Formula  Symmetry  Case  observed  Theory  Remark  Top optical phonon [cm⁻¹]
LiBaScAs₂  I4̄m2  -  -  GGA-PBEsol  without LO-TO splitting  403
GeSiC2  R3m  at 20 GPa  -  GGA-PBEsol  without LO-TO splitting  1005
TaPt  Pmma  -1% axial strain in the [001] direction  -  HSE  without LO-TO splitting  178
ZnAl₄As₄S  R3m  -  -  GGA-PBEsol  without LO-TO splitting  442
Cs₂PbH₄  I4/mmm  -  -  PBEsol+SOC  without LO-TO splitting  881
TiTaPd₂Si₂  Amm2  -  -  r²SCAN  without LO-TO splitting  321
cubic antiperovskite Ca₃AuN  -  -  -  GGA-PBEsol  without LO-TO splitting  325
YSc2Al6  P6/mmm  -  -  HISS  without LO-TO splitting  433
AgLiHgSiS4  I-4  on the lattice of AgLiHgSiSe4  -  r²SCAN  without LO-TO splitting  455
Cu₂ZrTe₃  C2/m  -  -  r²SCAN  without LO-TO splitting  237
MgCdSi₂As₄  I4̄  +2.4% axial strain in the [110] direction  -  r²SCAN  without LO-TO splitting  391
RuPt2NiAl4  Cmmm  -  -  PET-OMat-S (machine-learned potential)  without LO-TO splitting  390
η-AuSn4  Ccce  +1.6% uniaxial strain along [100], other dimensions held  -  GGA-PBEsol  without LO-TO splitting  134
Ba2GaAl  R3m  -  -  r²SCAN  without LO-TO splitting  292
MgGeP₂O₈  C2/m  +1% axial strain in the [001] direction  -  r²SCAN  without LO-TO splitting  1249
InSnSb  P3m1  -  -  r²SCAN  without LO-TO splitting  125
Hf₂AlSi₂  Immm  -  -  GGA-PBEsol  without LO-TO splitting  452
Zr2SiAsTe2  P-4m2  +2.25% biaxial strain in the (001) plane, other dimensions held  -  rVV10  without LO-TO splitting  311
MgHgBeS₃  Imm2  -4.5% (001) biaxial strain, out-of-plane dimension fixed  -  GGA-PBEsol  without LO-TO splitting  585
Ga₂O₃  Pnma  lattice fixed to that of Sc₂O₃  unstrained Ga2O3 (monoclinic beta, C2/m): highest zone-centre phonon 766.7 cm⁻¹ (single crystal, 300 K, Raman scattering)  GGA-PBEsol  without LO-TO splitting  786
SnO₂  P3̄m1  -  SnO2 (rutile, P42/mnm): highest zone-centre phonon 777 cm⁻¹ (single crystal, B2g mode)  r²SCAN+D3(BJ)  without LO-TO splitting  520
ZnPbF₆  R3̄  -  -  HSE  without LO-TO splitting  582
Hf₅TiS₆  P6̄2m  (0001) biaxial strain, ε = +2%  -  GGA-PBEsol  without LO-TO splitting  357
Li₂Cd₂BrCl₅  P1  -  -  MACE-MPA-0 (machine-learned potential)  without LO-TO splitting  262
B20 PtAl  P213  +0.75% shear strain between [110] and [001]  -  SevenNet-0 (machine-learned potential)  without LO-TO splitting  300
In4AlN5  R3m  -  -  PET-OMAD-S (machine-learned potential)  without LO-TO splitting  737
Li₂TiN₂  P3̄m1  +1.2% axial strain in the [11̄00] direction  -  GGA-PBEsol  without LO-TO splitting  682
SnHgS₂  P3m1  -  -  DFT-LDA  doubtful: it relaxed to a cell whose proportions differ from the given one's by over 8%; without LO-TO splitting  342
In₂Al₅As₄Bi₃  R3m  +0.8% axial strain in the [11̄00] direction  -  MACE-MPA-0 (machine-learned potential)  without LO-TO splitting  339
PdAu₂Cu₉  P3̄m1  -  -  GGA-PBEsol  without LO-TO splitting  238
NaCa₂AlS₄  I4̄2m  -  -  GGA-PBEsol  without LO-TO splitting  427
ZrCu₂Zn  Fm3̄m  -  -  GGA-PBEsol  without LO-TO splitting  225